Calculated properties

Compound; Symmetry; measured; Theory; Result
rhombohedral CrF₃; R-3c, rhombohedral; -; PET-OMATPES (a learned potential that was trained on r²SCAN), at its own relaxed structure and not DFT's; volume 11 Å^3/atom
xenotime YbPO₄; -; a = 6.809, c = 5.964 Å (diffraction); r²SCANh; "a-axis length 6.816 Å; unit-cell edge length c 5.957 Å"
orthorhombic Bi₂I₄O₁₃; P2₁2₁2₁, orthorhombic; a = 5.683, b = 12.394, c = 16.849 Å (163 K, diffraction, on the paper's own axes); DFT-PBE; "a-axis length 5.926 Å; b-axis lattice constant 12.528 Å"
cubic ZnTe; F-43m, cubic; static permittivity = 10.4 (zincblende); DFT-HSE06; total (electronic + ionic) dielectric constant 10